Computed values

According to HSE06+D3, tetragonal spinel Mn₃O₄ (remark: D3 may have made this false) has an isotropic shear modulus of 52.0 GPa, an isotropic Young's modulus of 140 GPa, an isotropic Poisson's ratio of 0.346, an elastic constant C11 of 289 GPa, an elastic constant C12 of 87.0 GPa and an elastic constant C13 of 113 GPa.
According to HSE06, corrected for spin-orbit coupling, NbFeSb [F-43m] has a calculated band gap of 1.25 eV. As measured, it has a band gap of 0.41 eV (room-temperature FTIR reflectance).
At the vdW-DF2 level, corundum (Al₂O₃) shows a volume of 9.0 Å³/atom. Experimentally, Al2O3 (R-3c) has a volume of 8.50 Å³/atom (diffraction).
According to GGA-PBEsol, rocksalt UO has a spin moment of U of 1.39 μB.
According to r²SCAN, monoclinic lithium ytterbium tungsten oxide (LiYbW₂O₈) [No. 13] has a volume of 11.9 Å³/atom. In experiments on it, the volume is 11.82 Å³/atom (diffraction).
At the r2SCANh level, spinel CdCr₂Se₄ shows a calculated least direct gap of 1.72 eV. Experimentally, it has an optical gap of 1.3 eV (spinel, 298 K).
At the HSE level, B20 PtAl [P213] shows a lattice constant a of 4.870 Å. Measurements on it find a = 4.855 Å (B20).
At the r2SCAN+D3 level, orthorhombic calcium iridium oxide (CaIrO₃) [No. 63] shows a bulk modulus of 185 GPa. In experiments on it, the bulk modulus is 181 GPa (single crystal, single-crystal compression to 8 GPa).
According to PBE+D3, forsterite (Mg2SiO4) [Pnma] has a bulk modulus of 126 GPa. When it is measured, the bulk modulus is 128 GPa (forsterite, adiabatic).
At the r2SCAN+D4 level, tetragonal iron germanide (FeGe₂) [No. 140] (remark: in its own antiferromagnetic order) shows a net moment of 0.00 μB/atom.
According to r2SCAN+D4, rhombohedral Bi₂Se₃ has an isotropic shear modulus of 18.8 GPa, an isotropic Young's modulus of 46.8 GPa, an isotropic Poisson's ratio of 0.243, an elastic constant C11 of 82.9 GPa, an elastic constant C12 of 23.3 GPa and an elastic constant C13 of 16.3 GPa. Experiment gives Bi2Se3 (R-3m) a Young's modulus of 58.6 GPa (film, polycrystalline, (00l)-textured, nanoindentation).
At the GGA-PBE level, monoclinic CuF2 [P21/c] shows a volume of 12.4 Å³/atom. Experimentally, CuF2 (P21/c) has a volume of 11.45 Å³/atom (diffraction).